Calculated properties

Formula  Symmetry  Case  Theory  Remark  Calculated band gap [eV]  experiment
Ag3Li3PAs  P3m1, no. 156  pressurized to 5 GPa  RPBE  -  0.0  -
WMoSSe3  P3m1, no. 156  -  GFN1-xTB (tight binding)  doubtful: it relaxed to a cell whose proportions differ from the given one's by over 8%  0.9  -
NiCo6Fe2Si3  I4/mmm, no. 139  under uniaxial strain of +2% in the [100] direction  PBE  -  0.0  -
InScAlN3  P3m1  -  PBEsol  -  1.6  -
Sn3Ge2SiN8  Pm, no. 6  ε_biax = +2% in the (001) plane, all other strains zero  r2SCAN  -  1.2  -
w-boron nitride  P63mc, no. 186  -  GW (G0W0@LDA)  -  7.0  BN (hexagonal layered, P63/mmc): band gap 6.08 eV (two-photon excitation spectroscopy)
SnCdFe3  R3m, no. 160  (0001) biaxial strain, ε = -1.5%  PBE  -  0.0  -
Cd2SbVAs4  Pmm2, no. 25  -  r²SCAN0  -  0.0  -
Pb3Se2Te  C2/m, no. 12  C2/m-ordered  r2SCAN  -  0.8  -
alpha-Si3N4  P31c  +1% biaxial strain in the (0001) plane  GFN1-xTB (tight binding)  -  4.6  unstrained Si3N4 (P31c): optical gap 5.6 eV (powder, diffuse reflectance edge)
LaZnSbSe  P4/nmm  -  HSEsol  -  0.0  -
Ba2GeTe3  P-3m1  -  PBE  -  0.6  -